DFT results

| formula | symmetry | system | theory | remark | computed energy gap [eV] | experimental value |
|---|---|---|---|---|---|---|
| Lu$_7$ScTa$_8$O$_{32}$ | C2 | - | r²SCANh | - | 5.67 | - |
| Ta5Si3F | P63/mcm | - | r2SCAN meta-GGA | - | 0.00 | - |
| Ba$_3$SbBO$_3$ | P6$_3$/mmc | - | HSE06 hybrid DFT | - | 2.38 | - |
| BaSr2SiO5 | I4/mcm | - | r2SCAN meta-GGA | - | 4.46 | - |
| ScHf2Sn | Cmcm | - | r2SCAN meta-GGA | - | 0.00 | - |
| BaTbAgS$_3$ | C2/m | - | DD-r²SCANH | 4f levels left out | 2.24 | - |
| Ca$_2$InAsN$_4$ | P2$_1$ | - | HSE06 hybrid DFT | - | 2.73 | - |
| CaIn$_2$P$_2$ | P6$_3$/mmc | - | DD-r²SCANH with spin-orbit coupling | - | 1.31 | - |
| OII-hafnium oxide | - | - | DD-r²SCANH with spin-orbit coupling | - | 5.52 | HfO2 (monoclinic, P21/c): band gap = 5.7 eV |
| Be$_8$Ge$_7$CAs$_4$P$_{12}$ | P1 | - | r²SCANh | - | 1.51 | - |
| Li2Cu4S3 | C2/m | - | HSE06 hybrid DFT | - | 0.96 | - |
| Zn2SeS | P-4m2 | - | DD-RSH-CAM with spin-orbit coupling | - | 3.28 | - |
| KBaPO4 | Pnma | - | HSE06 hybrid DFT | - | 7.03 | - |
| K$_2$SnTe$_2$ | Cmc2$_1$ | - | HSE06 hybrid DFT | - | 1.73 | - |
| UAl4 | Imma | - | r2SCAN meta-GGA | - | 0.00 | - |
| Ti$_5$Al$_2$CN$_2$ | R3m | - | r2SCAN meta-GGA | - | 0.00 | - |
| double perovskite Ba$_2$MnMoO$_6$ | - | - | r²SCAN+U | - | 1.53 | - |
| silver hexafluorosilicate | C2/m | - | G0W0 with spin-orbit coupling | - | 6.04 | - |
| ordered Sn$_{0.25}$Ge$_{0.25}$Si$_{0.5}$ | I$\bar{4}$2d | - | HSE06 hybrid DFT | - | 1.04 | - |
| HfZn | Pm$\bar{3}$m | - | r2SCAN meta-GGA | - | 0.00 | - |
| Sc2GeN | P63/mmc | - | r2SCAN meta-GGA | - | 0.00 | - |
| lithium lutetium fluoride | I4$_1$/a | - | HSE06 hybrid DFT | - | 10.07 | band gap = 11.0 eV (scheelite) |
| CuZn$_2$GaTe$_4$ | I$\bar{4}$2m | - | DD-r²SCANH with spin-orbit coupling | - | 1.55 | - |
| In8Sb(AsF6)7F6 | R-3 | start: r²SCAN | GW (G₀W₀@r²SCAN) | - | 6.80 | - |
| Cs$_8$Sm$_7$YGe$_8$Se$_{32}$ | P1 | - | HSEsol | 4f levels left out | 2.55 | - |
| ZnInAlTe$_4$ | I$\bar{4}$ | - | HSE06 hybrid DFT | - | 1.91 | - |
| Al$_4$SiC$_4$ | P6$_3$mc | start: r²SCAN | GW (G₀W₀@r²SCAN) | - | 2.21 | band gap = 2.5 eV (hexagonal wurtzite-type Al4SiC4, phase modulated spectroscopic ellipsometry) |
| MgZrPt$_6$ | P4/mmm | - | r2SCAN meta-GGA | - | 0.00 | - |
| TiV$_2$C$_2$ | Immm | - | r2SCAN meta-GGA | - | 0.00 | - |
| TlSmW$_2$O$_8$ | C2/c | - | DD-r²SCANH | 4f levels left out | 5.05 | - |
| LaMg$_6$Zn$_4$ | P$\bar{6}$m2 | - | r2SCAN meta-GGA | - | 0.00 | - |
| Rb24Pb7RuF48 | P-1, triclinic | - | HSE06 hybrid DFT | - | 1.38 | - |